{"formula": "B3 magnesium telluride", "case": "Li_i⁰ center, 32-atom supercell, Mg-rich conditions", "xc": "PET-OMat-S (machine-learned potential)", "energy of formation [eV]": -0.26}
{"formula": "tetragonal Ba2ZrRuO6", "sg": "P4/mmm", "case": "Cs_Ba center, 1 in every 8 substituted", "xc": "r2SCAN", "density of states N(E) averaged over approximately E_F ± 0.4 eV [states/eV per atom]": 0.194, "spin polarization near the Fermi level [%]": -67.64, "maximum spin magnetic moment on a single atom [Bohr magnetons]": 1.359}
{"formula": "SnSi2C3", "sg": "Cm", "case": "Ga substituting for Si (site 1 of 4), 1 in 8", "xc": "r2SCAN+D3(BJ)", "ΔE_sub [eV]": 1.95}
{"formula": "InGa3Se4", "sg": "P1", "xc": "PBE+D3(BJ)", "remark": "doubtful: the cell and its end members may not have kept one structure", "mixing energy relative to InSe and GaSe in the C2/m structure [meV per atom]": 10.38}
{"formula": "cubic ZrTi3N4", "sg": "Pm-3m", "case": "Ti_Zr⁰ center, supercell of 32 atoms", "xc": "optB88-vdW", "density of states N(E) averaged over approximately E_F ± 0.4 eV [states/eV per atom]": 0.444}
{"formula": "ZrN", "sg": "P63/mmc", "case": "neutral N vacancy, 36-atom cell, N-rich", "xc": "r2SCAN", "energy of formation [eV]": 3.75}
{"formula": "R8 Si", "sg": "R-3", "case": "Sb substituting for Si (site 2 of 2), 1 in 32", "xc": "revPBE", "remark": "doubtful: it includes the strain energy of another functional's geometry", "ΔE_sub [eV]": 0.96}
{"formula": "(110)-oriented monoclinic Cr3Te4 surface", "case": "3.7 Å slab", "xc": "PBEsol", "workfunction [eV]": 4.61, "measured": "Cr3Te4 (C2/m): work function = 5.49 eV (film, 7 nm, synchrotron photoemission)"}
{"formula": "(11-20)-oriented rhombohedral Y2Ni2SiTe surface", "sg": "R3m", "case": "6.4 Å slab", "xc": "PET-OMat-S+D3(BJ) (machine-learned potential)", "γ_surf [J/m^2]": 1.52}
{"formula": "platinum(IV) selenide (PtSe2)", "case": "S_Se center in a sheet, 1 in every 24 substituted", "xc": "PBEsol", "lattice constant a [Å]": 3.693, "thickness d from the bottommost to the topmost atom [Å]": 2.648, "doped-site bond distance d_avg, averaged over the 3 nearest neighbours [Å]": 2.391, "per-atom area change ΔA/A_0 [%]": -0.416}
{"formula": "triclinic Al3InGa2N6", "sg": "P1", "case": "Mn_Al center (site 2 of 3), 1 in every 9 substituted", "xc": "PBE", "lattice constant a [Å]": 5.210, "length of lattice vector b [Å]": 5.615, "unit-cell parameter c [Å]": 5.622, "doped-site bond distance d_avg, averaged over the 4 nearest neighbours [Å]": 1.996, "lattice volume change on a per-atom basis [%]": 0.648}
{"formula": "Cs2NbSbO6", "sg": "Fm-3m", "xc": "PBEsol", "K_0 [GPa]": 162}
{"formula": "PtPdGeSi", "sg": "Pmc21", "case": "(010) surface, 12.2 Å film", "xc": "r2SCAN", "γ_surf [J/m^2]": 1.61}
{"formula": "(100)-oriented monoclinic Hf4PtCd surface", "sg": "C2/m", "case": "22.6 Å slab", "xc": "revPBE", "remark": "doubtful: it includes the strain energy of another functional's geometry", "γ_surf [J/m^2]": 2.42}
{"formula": "triclinic scandium orthotantalate (ScTaO4)", "sg": "P-1", "case": "(010) surface, 5.1 Å slab", "xc": "HSE06", "electron affinity [eV]": 1.20}
{"formula": "(0001)-oriented hexagonal ScAu3 surface", "sg": "P63/mmc", "case": "9.6 Å slab", "xc": "PET-OMat-S (machine-learned potential)", "γ_surf [J/m^2]": 0.98}
{"formula": "(010)-oriented orthorhombic Cd3SSeTe surface", "sg": "Imm2", "case": "6.6 Å slab", "xc": "PBE", "calculated min. direct gap [eV]": 1.230}
{"formula": "In3Ga2P3As2", "sg": "Cm", "xc": "PBE", "shear modulus (VRH average) [GPa]": 34.19, "E_Hill [GPa]": 86.10}
{"formula": "rhombohedral manganese monosulfide (MnS)", "sg": "R-3m", "case": "Va_S⁰ center, 28-atom supercell, Mn-rich conditions", "xc": "r2SCAN", "remark": "doubtful: it includes the strain energy of another functional's geometry", "energy of formation [eV]": 1.63}
{"formula": "orthorhombic K2PdBr3Cl", "sg": "Amm2", "xc": "revPBE", "mixing energy relative to K2PdCl4 and K2PdBr4 in the P4/mmm structure [meV per atom]": 0.578}
{"formula": "rhombohedral BiSbSeTe2", "sg": "R3m", "xc": "r2SCAN+rVV10", "CBM effective mass [mₑ]": 0.13}
{"formula": "(101)-oriented tetragonal BaCr2As2 surface", "sg": "I4/mmm", "case": "7.6 Å slab", "xc": "SevenNet-0 (machine-learned potential)", "remark": "not the ground state", "γ_surf [J/m^2]": 0.47}
{"formula": "cubic MgAg6Cl8", "sg": "Fm-3m", "case": "Cl_i⁰ center, supercell size: 30 atoms, reference: pure elements", "xc": "PBEsol", "energy of formation [eV]": 0.88}
{"formula": "Ti2Mo2CN", "sg": "I-4m2", "case": "neutral Mo vacancy, 30-atom cell", "xc": "r2SCAN", "density of states N(E) averaged over approximately E_F ± 0.4 eV [states/eV per atom]": 0.589}
{"formula": "AuBe", "sg": "P213", "case": "neutral Au vacancy, 32-atom cell", "xc": "PBEsol", "average nearest-neighbor outward relaxation at the defect site [Å]": -0.037, "largest atomic shift in the host crystal [Å]": 0.149}
{"formula": "(100)-oriented orthorhombic WTiO4 surface", "sg": "Pmma", "case": "5.9 Å slab", "xc": "WC", "density of states N(E) averaged over approximately E_F ± 0.2 eV [states/eV per atom]": 0.187}
{"formula": "Sc2AlN3", "sg": "P-3m1", "case": "C substituting for N (next to 3 Al and 3 Sc), 1 in 12", "xc": "HSE06", "remark": "doubtful", "cell spin magnetic moment [Bohr magnetons]": 0.250, "maximum spin magnetic moment on a single atom [Bohr magnetons]": 0.079}
{"formula": "NiSbSe", "sg": "P213", "case": "(001) surface, 9.0 Å film", "xc": "r2SCAN", "workfunction [eV]": 4.63}
{"formula": "(110)-oriented monoclinic NbW6 surface", "sg": "C2/m", "case": "8.8 Å slab", "xc": "PBEsol", "remark": "doubtful: it includes the strain energy of another functional's geometry", "γ_surf [J/m^2]": 3.91}
{"formula": "cubic calcium dihydride (CaH2)", "sg": "Fm-3m", "case": "(110) surface, 22.8 Å slab", "xc": "PBEsol", "γ_surf [J/m^2]": 0.64}
{"formula": "trigonal SnGeSi4", "sg": "P3m1", "xc": "PBE", "Debye characteristic temperature from elastic data [K]": 423.8}
{"formula": "monoclinic Cd2ZnCl6", "sg": "C2/m", "case": "isolated sheet, 1L", "xc": "PET-OMat-S+D3(BJ) (machine-learned potential)", "cleavage energy E_cl [J/m^2]": 0.20}